## demicheleite-(Br) (BiSBr) (Pnma)
r²SCAN+D3 results
volume: 27.5 Å³/atom
expt.: volume 26.00 Å³/atom (diffraction)

## Eu2FeN2H2 (I4/mmm)
r²SCAN results
bulk modulus: 125 GPa

## Na2CuV2F14 (P21)
r²SCAN+U+rVV10 results
density: 3.34 g/cm³
energy above competing phases: 24 meV/atom

## monoclinic NNb₂O₄Tl (P2₁/m, no. 11)
r²SCAN+rVV10 results
volume: 15.6 Å³/atom

## monoclinic Cl₉Cs₃Mn₂ (Cm, no. 8)
r²SCAN+U+rVV10 results
formation energy: -1.79 eV/atom

## BeCr3O6 (P21)
r²SCAN+U results
largest atomic moment: 2.37 μB
magnetisation: 1.01 T
size of the spin polarisation at Fermi level: 100 %
lead of parallel spins over the best other order: 6 meV per magnetic atom

## cubic CoHf₂Ni (Fm3̄m, no. 225)
r²SCAN results
largest atomic moment: 1.39 μB
magnetisation: 0.08 T
size of the spin polarisation at Fermi level: 6 %
lead of parallel spins over the best other order: 29 meV per magnetic atom

## monoclinic Cl₈HfZr (P2, no. 3)
PBE results
magnetic moment: 0.00 μB/atom

## rhombohedral CuNiPd₂ (R3̄m, no. 166)
r²SCAN results
formation energy: -0.01 eV/atom

## orthorhombic CrVO4 (Cmcm)
r²SCAN results
formation energy: -2.50 eV/atom

## tetragonal AlPd₆Tl (P4/mmm, no. 123)
r²SCAN results
volume: 15.5 Å³/atom

## orthorhombic BaS₄Tm₂ (Pnma, no. 62)
HSE06 results
remark: 4f levels left out
calculated band gap: 2.62 eV

## rhombohedral InKS₂ (R3̄m, no. 166)
r²SCAN+rVV10 results
volume: 23.6 Å³/atom
expt.: InKS2 (C2/c): volume 27.91 Å³/atom (diffraction)

## tetragonal B₂Mo₂Tc (P4/mbm, no. 127)
r²SCAN results
formation energy: -0.39 eV/atom

## orthorhombic CaF₆FeRb₂ (Immm, no. 71)
r²SCAN+U results
formation energy: -3.26 eV/atom

## beta-Cl₃Ti (P6₃/mcm, no. 193), bands: r2scan
r²SCAN results
width W of the frontier d bands: 3.79 eV
strongest hopping in the frontier d bands: 0.681 eV
dimensions in which the strong hoppings join the ions: 1
spread of the frontier d orbitals' levels: 1.74 eV